| crystal | space group | system | functional | remark | computed minimum direct energy gap [eV] | experiment |
|---|---|---|---|---|---|---|
| Pt₂HfS₆ | R3̄, rhombohedral | - | evGW0@r²SCAN | - | 2.500 | - |
| ScSCl | Pmmn, orthorhombic | - | HSE06+D3 | - | 3.171 | - |
| (010) ordered Ga₁.₅Al₀.₅NAs surface | Cm, monoclinic | 5.3 Å film | HSE06 hybrid DFT | - | 1.693 | - |
| ordered In₀.₅Al₀.₅S | C2, monoclinic | - | optB88-vdW | - | 1.785 | - |
| (110) Bi₃AgO₄Br₂ surface | Amm2, orthorhombic | 3.9 Å film | HSE06 hybrid DFT | - | 3.363 | - |
| SrO₂ (strontium peroxide) | Immm, orthorhombic | (010) face, 10.9 Å film | GW (G0W0 from r²SCAN) | - | 4.598 | - |
| ordered GaP₀.₂As₀.₄Sb₀.₄ | I4̄m2, tetragonal | - | HSEsol | - | 0.764 | - |
| Pb5SnS6 | P2/m | (110) surface, 7.2 Å film | HSE06 hybrid DFT | - | 1.649 | - |
| Ca2PbSnO6 | - | (010) film, about 12 Å thick (on the ordered crystal's own axes) | DFT (PBEsol) | - | 1.008 | - |
| 2H-cadmium(II) iodide | - | sheet, 4 layers | DFT-LDA | - | 2.288 | CdI2 (P63mc): smallest direct gap 3.8 eV (at an unstated temperature, by optical reflectivity, on a single crystal) |
| (110) B₂PAs surface | I4̄2d, tetragonal | 6.6 Å film | HISS | - | 2.244 | - |
| SnPdS₄ | P2/m, monoclinic | sheet, 1 layer | r2SCAN meta-GGA | - | 1.385 | - |
| MgZn2Te3 | Cmc21 | (110) surface, 12.8 Å film | HISS | - | 3.238 | - |
| GaInSe₃ | Cmc2₁, orthorhombic | sheet, 2 layers | r²SCAN+D3(BJ) | - | 1.689 | - |
| (100) CdLi₂SiS₄ surface | I4̄, tetragonal | 8.4 Å film | HSE06 hybrid DFT | - | 3.706 | bulk CdLi2SiS4 (Pmn21): band gap 3.76 eV |
| rhodium sesquioxide(II) | - | - | HSE06 hybrid DFT | - | 2.542 | Rh2O3 (III, Pbca): band gap 1.2 eV |
| (100) NbTlNa₂O₄ surface | I4̄2m, tetragonal | 8.8 Å film | HSE06 hybrid DFT | - | 3.552 | - |
| (010) AlGa₂B₂P₅ surface | Cm, monoclinic | 7.1 Å film | HISS | - | 2.105 | - |
| (100) Zn₂Pd₃O₈ surface | C2/m, monoclinic | 9.4 Å film | rMS-RPBEl | - | 1.866 | - |
| beta-copper iodide | P3̄m1, trigonal | sheet, 2 layers | r²SCAN+D3(BJ) | - | 2.390 | bulk CuI (sphalerite, F-43m): band gap 2.95 eV (298 K, direct) |
| B2NP | P-4m2 | (100) surface, 7.2 Å film | PBEsol+D3(BJ) | doubtful: the gap is so narrow that the bands may be crossed or inverted | 0.745 | - |
| GaAlN2 | Cm | - | HSE06@PBE | - | 4.266 | - |
| ordered Hf₀.₅Zr₀.₅SSe | C2/m, monoclinic | sheet, 2 layers | r²SCAN+rVV10 | - | 1.073 | - |
| Sb₂STe₂ | R3̄m, rhombohedral | sheet, 1 layer | r²SCAN+D3(BJ) | - | 1.148 | - |